First-principles data

Q: What does DFT (r2SCAN) give for a (321)-oriented orthorhombic Mo₃W₂Si₃ surface (space group #72)?
A: The electron work function is 4.4 eV.

Q: What does a photodiode's simulation (drift-diffusion, with HSE06's gap and AMSET on r²SCAN's bands) give for tetragonal BaSe₃ (space group #113)?
A: The bandwidth (BW) as a photodiode is 8.50 GHz, the product of 3 dB bandwidth and QE is 8.50 GHz, the saturation photocurrent density is 1475.0 A/cm² and the QE at 405 nm is 100 %.

Task: estimate the DFT (r2SCAN) result for rhombohedral ordered Hf₀.₅Zr₁.₅C (space group #166).
Answer: rms group velocity of electrons at the Fermi energy 4.28 10⁵ m/s, ω_p,a 2.76 eV, ħω_p,b 2.76 eV and ω_p,c 3.07 eV

Task: estimate the r²SCANh result for monoclinic Al₂InAs₃ (space group #9) (remark: without LO-TO splitting).
Answer: highest optical phonon frequency at Γ 364 1/cm

Task: estimate the phonons at Γ and the response to a field (r²SCAN+rVV10) result for Cu2MgGeSe4 (space group I-42m).
Answer: ε_s (AMSET input) 11.4 and effective energy of the polar optical phonons 33 meV

Task: estimate the strained cells' stresses (r²SCAN+rVV10) result for monoclinic ScCu₂YTe₄ (space group #10).
Answer: input longitudinal modulus for the AMSET calculation 84 GPa

Q: What does TASK give for orthorhombic CdSr₂As₂ (space group #36)?
A: The calculated difference between the minimum direct gap and the fundamental gap with the TASK functional is 0.00 eV.

Task: estimate the DFT (r2SCAN) result for a (303̄2)-oriented hexagonal InRhEr surface (space group #189).
Answer: electron work function 3.8 eV

Task: estimate the DFT (r2SCAN) result for antiperovskite ZnMn₃N.
Answer: calculated VBM–CBM gap 0.0 eV

Task: estimate the Boltzmann equation in r²SCAN result for orthorhombic VLi₂F₄ (space group #74) (remark: without scattering by spins).
Answer: ratio of κ_L in the most conductive direction to that in the least conductive at 300 K (Boltzmann transport, r²SCAN) 1.53, κ_lat along the lowest-conductivity axis (T = 300 K, BTE, r²SCAN) 4.44 W/mK and κ_l,avg at T = 300 K (r²SCAN) 5.46 W/mK

Task: estimate the r²SCAN+rVV10 result for lakargiite (ZrCaO₃).
Answer: calculated E_g^dir 4.59 eV

Q: What does r²SCANh give for monoclinic NbCuO₃ (space group #12)?
A: The low-frequency dielectric constant is 17.

Task: estimate the G₀W₀@r²SCAN result for tetragonal Bi₂ZnBa (space group #139).
Answer: Fermi-level band narrowing in r2SCAN-based single-shot GW -6 %, occupied quasiparticle bandwidth from one-shot GW on r2SCAN 5.16 eV and G0W0 quasiparticle weight at the Fermi level (r2SCAN starting point) 0.705

Q: What does DFT (r2SCAN) give for a (010)-oriented orthorhombic La₃Ge₂Cl surface (space group #71)?
A: The surface energy σ is 0.7 J/m².

Q: What does HSEsol give for triclinic SnIn₅Sb₃Te (space group #1)?
A: The volume per atom is 34 Å³ per atom.

Q: What does DFT (r2SCAN) give for orthorhombic Ag₃PSe₄ (space group #31)?
A: The electronic dielectric constant is 8.19, the lowest optical phonon frequency ω_opt(Γ) is 17 1/cm, the maximum zone-center phonon frequency with LO-TO splitting is 423 1/cm and the mean wavenumber of the polar vibrational modes is 76 1/cm.

Task: estimate the r²SCAN+U result for Ba3V4O13 (space group C2/c).
Answer: volume per atom 17 Å³ per atom
As measured, Ba3V4O13 (C2/c) has a volume of 16.68 Å³/atom (diffraction).

Task: estimate the DFT (r2SCAN) result for CaCd2O3 (space group Immm) (temperature: 900, carriers: holes, doping: 19).
Answer: input longitudinal modulus for the AMSET calculation 219 GPa

Task: estimate the Boltzmann equation in the hybrid HSE06 result for orthorhombic CoY₃O₆ (space group #36) (temperature: 300).
Answer: HSE06-BTE average phonon linewidth normalized by frequency at 300 K 2.63 % and HSE06 BTE fraction of phonon thermal conductivity arising from intermode tunneling at 300 K 13.16 %

Q: What does DFT (r2SCAN) give for rhombohedral Sc₃AsTe₂ (space group #166)?
A: The second-highest principal plasma energy divided by the highest is 1, the integrated solar absorptance A_sol of an optically flat surface is 61 %, the visible light transmittance of a film 10 nm thick is 46 %, the Q_LSP (−ε′/ε″) at 633 nm is 0.00, the reflectance R at λ = 633 nm is 33 % and the polarization-dependent reflectance difference (633 nm) is 8 points.

Q: What does hybrid DFT (HSE06) give for monoclinic W₂NdKO₈ (space group #12) (remark: without LO-TO splitting)?
A: The highest optical phonon frequency at Γ is 952 1/cm.

Task: estimate the r²SCAN+U result for monoclinic MnMgP₂O₇ (space group #5).
Answer: rigidity modulus 59 GPa and Young's modulus E 153 GPa

Q: What does DFT (r2SCAN) give for a (213̄0)-oriented hexagonal Al₃Zr₅N surface (space group #193)?
A: The electron work function is 4.5 eV.

Task: estimate the a Pourbaix diagram (r²SCAN, with tabulated energies of ions and oxides) result for tetragonal Pt₂Fe (space group #139) (pH: 7).
Answer: thermodynamic driving force for aqueous decomposition at pH 7 and a potential of 1.23 V 1.59 eV/atom, atomic fraction lost to dissolution or gas evolution at pH 7 and 1.23 V (excluding O and H) 0.00 % and V(O-containing solid products)/V(parent) at pH 7, E = 1.23 V 2.1